Computed values

cubic Ti3Sb, phosphorus replacing antimony (P_Sb), x_P = 12.5% | GGA-PBE | lattice parameter a 5.187 Å | mean dopant-site bond length (CN = 12) 2.750 Å | ΔV/V (per-atom volumes) -1.935 %
Ti4AlN5 (R-3m), O substituting for N (site 1 of 3), 6.67% O | GGA-PBE | lattice parameter a 2.982 Å | length of lattice vector c 36.74 Å | mean dopant-site bond length (CN = 6) 2.214 Å | ΔV/V (per-atom volumes) 0.346 %
orthorhombic WNb3 (#47), tantalum replacing niobium (Ta_Nb) (site 1 of 3), 16.7% Ta doping, in-plane biaxial strain of -0.8%, (100) orientation (pseudocubic {110}) | GGA-PBEsol | lattice parameter a 3.211 Å | unit-cell parameter b 4.538 Å | length of lattice vector c 4.623 Å | mean dopant-site bond length (CN = 8) 2.797 Å | ΔV/V (per-atom volumes) -0.068 %
Pd3PtTe4, (10-10) thin film, thickness: approx. 7 Å | GGA-PBEsol | lattice parameter a 4.168 Å | unit-cell parameter b 11.22 Å | mean distance to the closest neighbouring atom 2.708 Å | height difference Δz between the highest and lowest atoms 5.758 Å
WMoS4 (R3m), P substituting for S (site 3 of 4), 1 in 16 | PBE+D3(BJ) | lattice parameter a 3.167 Å | length of lattice vector c 35.23 Å | mean dopant-site bond length (CN = 3) 2.412 Å | ΔV/V (per-atom volumes) -1.564 %
nitratine (sodium nitrate) (#167), silicon replacing nitrogen (Si_N), x_Si = 25% | GGA-PBEsol | lattice parameter a 5.216 Å | length of lattice vector c 16.50 Å | mean dopant-site bond length (CN = 3) 1.573 Å | ΔV/V (per-atom volumes) 4.468 %
Ti2HfCN2 (Imm2) | GGA-PBEsol | lattice parameter a 3.082 Å | unit-cell parameter b 4.334 Å | length of lattice vector c 9.250 Å | D_calc 8.446 g/cm^3 | mean distance to the closest neighbouring atom 2.133 Å | minimum nearest-neighbour distance 2.110 Å
alpha-NaHg | GGA-PBE | lattice parameter a 7.352 Å | unit-cell parameter b 10.83 Å | length of lattice vector c 5.333 Å [experiment: a = 7.19, b = 10.79, c = 5.21 Å (diffraction, on the paper's own axes)]
ZrTiSi4 (Amm2), Al substituting for Si (site 4 of 4), 1 in 20 | GGA-PBEsol | lattice parameter a 3.612 Å | unit-cell parameter b 3.609 Å | length of lattice vector c 13.99 Å | mean dopant-site bond length (CN = 10) 2.744 Å | ΔV/V (per-atom volumes) 0.449 %
trigonal Zn6S5Se (#156) | GGA-PBE | lattice parameter a 3.877 Å | length of lattice vector c 19.03 Å
rhombohedral Mg3CdS4 (#160), copper replacing cadmium (Cu_Cd), biaxial ε∥ = -1.5% on (111), doping level 1/4 | GGA-PBEsol | lattice parameter a 7.929 Å | length of lattice vector c 9.883 Å | mean dopant-site bond length (CN = 4) 2.298 Å | ΔV/V (per-atom volumes) -1.070 %
double perovskite Ba2ScNbO6 (#225) | GGA-PBEsol | lattice parameter a 8.199 Å [experiment: a = 8.234 Å (X-ray powder diffraction)]
trigonal Cs2PtC2 (#164) | r²SCAN | lattice parameter a 5.704 Å | length of lattice vector c 5.213 Å [experiment: a = 5.63, c = 5.229 Å (diffraction)]
orthorhombic K2PdO2 (#71) | GGA-PBEsol | lattice parameter a 3.151 Å | unit-cell parameter b 5.256 Å | length of lattice vector c 10.15 Å | D_calc 4.278 g/cm^3 | mean distance to the closest neighbouring atom 2.258 Å | minimum nearest-neighbour distance 2.050 Å [experiment: a = 8.523, b = 6.089, c = 3.119 Å (X-ray diffraction, on the paper's own axes), density = 4.44 g/cm³ (X-ray density, X-ray diffraction)]
beta-yttrium pyrosilicate, titanium replacing yttrium (Ti_Y), 1/8 substitution | GGA-PBE | lattice parameter a 6.858 Å | unit-cell parameter b 8.969 Å | length of lattice vector c 4.756 Å | mean dopant-site bond length (CN = 6) 2.114 Å | ΔV/V (per-atom volumes) -2.288 %
In6PSb5 (P-3m1) | GGA-PBE | lattice parameter a 4.216 Å | length of lattice vector c 21.59 Å | D_calc 6.639 g/cm^3 | mean distance to the closest neighbouring atom 2.989 Å | minimum nearest-neighbour distance 2.835 Å
orthorhombic CoWP (#62) | GGA-PBE | lattice parameter a 5.783 Å | unit-cell parameter b 3.751 Å | length of lattice vector c 6.746 Å | D_calc 12.43 g/cm^3 | mean distance to the closest neighbouring atom 2.251 Å | minimum nearest-neighbour distance 2.184 Å
SiO2 (Ima2), N substituting for O (site 3 of 3), 4.17% N | GGA-PBEsol | lattice parameter a 9.926 Å | unit-cell parameter b 8.571 Å | length of lattice vector c 5.117 Å | mean dopant-site bond length (CN = 2) 1.699 Å | ΔV/V (per-atom volumes) 0.420 %
tetragonal KLaMg2O4 (#123) | GGA-PBEsol | lattice parameter a 4.036 Å | length of lattice vector c 7.120 Å | D_calc 4.162 g/cm^3 | mean distance to the closest neighbouring atom 2.193 Å | mean interatomic distance between potassium and its 8 nearest neighbouring atoms 2.875 Å
tetragonal Be2SiGeAs4 (#82), aluminum replacing silicon (Al_Si), 1/5 substitution | GGA-PBE | lattice parameter a 5.417 Å | length of lattice vector c 10.86 Å | mean dopant-site bond length (CN = 4) 2.455 Å | ΔV/V (per-atom volumes) 0.394 %
Cu7Zn (P2/m) | GGA-PBEsol | lattice parameter a 4.372 Å | unit-cell parameter b 2.558 Å | length of lattice vector c 8.407 Å
corundum-type In2O3 (R-3c), Si substituting for In, 1 in 12 | r²SCAN | lattice parameter a 5.455 Å | length of lattice vector c 14.46 Å | mean dopant-site bond length (CN = 6) 1.865 Å | ΔV/V (per-atom volumes) -2.609 %
NiO (Fm-3m), Fe substituting for Ni, 1 in 16 | GGA-PBEsol (remark: not the ground state) | lattice parameter a 4.125 Å | mean dopant-site bond length (CN = 6) 2.077 Å | ΔV/V (per-atom volumes) 0.926 %
B2 NiMn | GGA-PBEsol | lattice parameter a 2.870 Å [experiment: a = 2.97 Å (β, cubic, powder, precipitate isolated from aged Fe-Ni-Mn martensite, X-ray diffraction)]